Computed values

GaPt₆Sc (P4/mmm)
functional: r2SCAN
reflectivity for light of wavelength 450 nm: 61 %
reflectivity for light of wavelength 550 nm: 55 %
reflectivity for light of wavelength 633 nm: 57 %
reflectivity for light of wavelength 650 nm: 56 %

Au₁₁SrGe (C2/m)
functional: r2SCAN
Fermi-level density of states: 0.28 per eV per atom

AuAg₂Ba₈ (C2/m)
functional: r2SCAN
magnetization: 0.011 T
spin polarization at EF: 5 %

Sn₂₃Fe₆ (Fm3̄m)
functional: r2SCAN
mean Fe Bader volume: 14.6 Å³
mean Sn Bader volume: 25.2 Å³

Ga₂Zn₂Mg₃ (Immm)
functional: r2SCAN
distance between nearest zinc atoms: 2.42 Å
minimum zinc–gallium bond distance d_min: 2.52 Å
minimum magnesium–gallium bond distance d_min: 2.80 Å
minimum magnesium–zinc bond distance d_min: 2.86 Å

C₁₀H₁₂N₂O₄Zn (P2/c)
functional: r2SCAN+rVV10
modulus of elasticity in shear: 8.7 GPa
modulus of elasticity in tension: 23.0 GPa
Poisson's ratio: 0.31
crystal density: 1.91 g/cm3
bulk modulus B: 18.2 GPa
universal elastic anisotropy index: 4.5

Li2Ba2USe5 (C2/m)
functional: r2SCAN+rVV10 shifted to the HSE06 gap
index of refraction at 589 nm along a principal axis tilted 21° from a: 2.30
index of refraction at 589 nm for light polarized 50° from the c-axis: 2.45
refractive index along the b axis at 589 nm: 2.56

Ga₂NiHf (I4mm)
functional: r2SCAN
cell volume per atom: 15.0 Å3/atom
lab value: volume 15.16 Å³/atom (diffraction)